DFT results

GaAlP$_{2}$ (P$\bar{4}$m2, no. 115), +3.6% biaxial strain in the (110) plane | optB88-vdW | volume 22.1 Å³/atom
sodium (Im$\bar{3}$m, no. 229), at 8 GPa | GGA-PBEsol | volume 23.3 Å³/atom; vs lab value: Na (Im-3m) at ambient pressure: volume 37.98 Å³/atom (78 K, diffraction)
CaRu$_{2}$P$_{2}$ (I4/mmm, no. 139) | PET-OMAD-S (machine-learned potential) | volume 15.6 Å³/atom
fcc silver | r2SCAN meta-GGA | volume 17.3 Å³/atom; vs lab value: volume 17.05 Å³/atom (293 K, diffraction)
BaCd$_{2}$P$_{2}$ (P$\bar{3}$m1, no. 164) | DFT-LDA | volume 24.1 Å³/atom
AlGaF6 (R-3) | revTPSS | volume 11.3 Å³/atom
SrPb (Cmcm, no. 63) | DFT-LDA | volume 33.9 Å³/atom; vs lab value: volume 35.66 Å³/atom (diffraction)
wurtzite aluminum nitride (P6$_{3}$mc, no. 186), at 4.5 GPa | MEAM (force field) | volume 10.3 Å³/atom; vs lab value: AlN (P63mc) at ambient pressure: volume 10.43 Å³/atom (diffraction)
B1 rubidium hydride | PET-OMAD-S (machine-learned potential) | volume 26.1 Å³/atom; vs lab value: volume 27.50 Å³/atom (diffraction)
yttrium phosphide (Fm$\bar{3}$m, no. 225) | SevenNet-0 (machine-learned potential) | volume 22.9 Å³/atom; vs lab value: volume 22.69 Å³/atom (diffraction)
Li$_{2}$PdGa (F$\bar{4}$3m, no. 216) | PET-OMAD-S (machine-learned potential) | volume 13.6 Å³/atom
B2 ScRu (Pm$\bar{3}$m, no. 221) | GGA-PBE | volume 16.5 Å³/atom; vs lab value: volume 16.43 Å³/atom (diffraction)
yttrium disilicide (P6/mmm, no. 191) | MS2 | volume 18.8 Å³/atom; vs lab value: volume 17.53 Å³/atom (diffraction)
HfZrC$_{2}$ (P4/nmm, no. 129) | GGA-PBE | volume 12.8 Å³/atom
CdHgSSe (P3m1) | WC | volume 27.0 Å³/atom
NaTl-type LiZn | GGA-PBEsol | volume 13.9 Å³/atom; vs lab value: volume 15.14 Å³/atom (diffraction)